{"formula": "YLuAl2O6", "sg": "P-3m1", "xc": "LDA", "hole mass (harmonic mean over directions) [m_e]": 1.238}
{"formula": "Ge₂Sc₂Te₅", "sg": "P-3m1", "xc": "rev-vdW-DF2", "volume [Å³ per atom]": 28.5}
{"formula": "Zn₃P₂O₈", "sg": "C2/c", "case": "uniaxially strained by +2.4% along [010], zero transverse strain", "xc": "GGA-PBE", "mean distance to the nearest neighbour [Å]": 1.640, "shortest distance from Zn to its first shell of neighbours [Å]": 1.930, "longest distance from Zn to its first shell of neighbours [Å]": 2.039}
{"formula": "Sr2TiZrO6", "sg": "P4/mmm", "case": "at 4 GPa", "xc": "GGA-PBEsol", "volume [Å³ per atom]": 12.6}
{"formula": "ZrHfN₂", "sg": "P4/mmm", "xc": "RPBE", "energy of formation [eV per atom]": -1.54}
{"formula": "SnMoS₂Se₂", "case": "two-dimensional (2D) nanosheet", "xc": "r²SCAN", "density of states within about 0.2 eV of the Fermi level [states/eV per atom]": 0.326}
{"formula": "MgCd4ZnS6", "sg": "P3m1", "case": "+1.2% biaxial strain in the (10-10) plane", "xc": "GGA-PBEsol", "hole mass (harmonic mean over directions) [m_e]": 0.440, "energy relative to the unstrained cell [meV/atom]": 1.637, "mean in-plane stress, positive in tension [GPa]": 1.051}
{"formula": "TaVO5", "sg": "I4mm", "case": "on the lattice of TaNbO5", "xc": "LDA", "remark": "doubtful: the gap is so narrow that the bands may be crossed or inverted", "calculated smallest direct gap [eV]": 0.018}
{"formula": "Ru2RhCo", "sg": "P2/m", "xc": "MACE-MPA-0 (machine-learned potential)", "shear modulus (Hill average) [GPa]": 157.5, "Young's modulus (Hill average) [GPa]": 395.8, "Poisson's ratio (Hill average)": 0.257, "longitudinal speed of sound in a polycrystal [km/s]": 6.537, "transverse speed of sound in a polycrystal [km/s]": 3.741, "elastic Debye temperature [K]": 520.6}
{"formula": "TiWSiGe", "sg": "Pmm2", "xc": "r²SCAN", "volume [Å³ per atom]": 15.1}
{"formula": "MgZnO2", "sg": "R-3m", "case": "+0.75% biaxial strain in the (0001) plane", "xc": "rigid-ion Morse (force field)", "energy relative to the unstrained cell [meV/atom]": 1.180, "mean in-plane stress, positive in tension [GPa]": 2.682}
{"formula": "SnSi₂GeO₈", "sg": "P-4m2", "xc": "PBE+U", "volume [Å³ per atom]": 21.1}
{"formula": "Be₂CaAs₂", "sg": "P-3m1", "xc": "HSE06@PBE", "calculated band gap [eV]": 1.29}
{"formula": "ZnPbSeTe", "sg": "P3m1", "xc": "PBEsol+U+SOC", "mean electron mass [electron masses]": 0.33}
{"formula": "Al3InN4", "sg": "Pm-3m", "case": "-1% uniaxial strain along [110]", "xc": "LDA", "remark": "without LO-TO splitting", "top optical phonon [cm⁻¹]": 772}
{"formula": "Mg₅S₃Se₂", "sg": "Cm", "xc": "PET-OMat-S (machine-learned potential)", "shear modulus (Hill average) [GPa]": 17.32, "Young's modulus (Hill average) [GPa]": 46.58}
{"formula": "Ge3N4", "sg": "I-43d", "xc": "GGA-PBEsol", "remark": "without LO-TO splitting", "top optical phonon [cm⁻¹]": 834, "measured": "Ge3N4 (Fd-3m): highest zone-centre phonon = 854 cm⁻¹ (polycrystal, Raman)"}
{"formula": "Zn₄S₃O", "sg": "Cm", "case": "(010) biaxial strain, ε = +2.4%", "xc": "GGA-PBE", "hole mass (harmonic mean over directions) [m_e]": 0.365}
{"formula": "AlB2-type vanadium diboride", "case": "ε_[1-100] = +1.6%, uniaxial", "xc": "WC", "density of states within about 0.2 eV of the Fermi level [states/eV per atom]": 0.411, "mean Fermi velocity [10⁵ m/s]": 4.833}
{"formula": "GaIn₄P₄As", "sg": "Cm", "case": "(001) biaxial strain, ε = -1%", "xc": "GGA-PBEsol", "calculated smallest direct gap [eV]": 0.404}
{"formula": "AlGaAs₂", "sg": "P3m1", "xc": "GGA-PBEsol", "shear modulus (Hill average) [GPa]": 40.00, "Young's modulus (Hill average) [GPa]": 101.0, "energy relative to the Pmc21 structure [meV/atom]": -2.25}
{"formula": "InPtMn", "sg": "P6₃/mmc", "xc": "GGA-PBEsol", "net moment [μB per atom]": 1.31}
{"formula": "perovskite rubidium manganese trifluoride", "sg": "Pm-3m", "xc": "CHGNet 0.3.0+D3(BJ) (machine-learned potential)", "volume [Å³ per atom]": 15.6}
{"formula": "AlBN₂", "sg": "P3m1", "xc": "LAK", "volume [Å³ per atom]": 8.3}
{"formula": "TiZrHf₂N₄", "sg": "P2/m", "case": "+2% (001) biaxial strain, out-of-plane dimension fixed", "xc": "GGA-PBE", "mean distance to the nearest neighbour [Å]": 2.264, "shortest distance from N to its first shell of neighbours [Å]": 2.250, "longest distance from N to its first shell of neighbours [Å]": 2.306}
{"formula": "potassium tetrafluorochlorate(III)", "sg": "I4/mcm", "xc": "PBEsol+D3(BJ)", "mean electron mass [electron masses]": 1.57}
{"formula": "MoWN₂", "sg": "P3m1", "case": "+1.5% (0001) biaxial strain, out-of-plane dimension fixed", "xc": "vdW-DF-cx", "density of states within about 0.2 eV of the Fermi level [states/eV per atom]": 0.345}
{"formula": "CaNSe3", "sg": "R-3", "xc": "r²SCAN", "remark": "doubtful: it includes the strain energy of another functional's geometry", "energy of formation [eV per atom]": -0.32}
{"formula": "Sc2MoN2O2", "sg": "P-6m2", "xc": "LDA", "density of states within about 0.2 eV of the Fermi level [states/eV per atom]": 0.429}
{"formula": "Sc₄GaN₅", "sg": "R3m", "xc": "GGA-PBE", "mean electron mass [electron masses]": 0.30}
{"formula": "α-lead monoxide", "sg": "P4/nmm", "xc": "r²SCAN", "remark": "doubtful: it includes the strain energy of another functional's geometry", "energy of formation [eV per atom]": -1.28, "measured": "formation enthalpy = -217.3 kJ/mol (litharge, 298 K)"}
{"formula": "B₃N₂P", "sg": "P6₃/mmc", "xc": "rVV10", "energy of formation [eV per atom]": -0.11}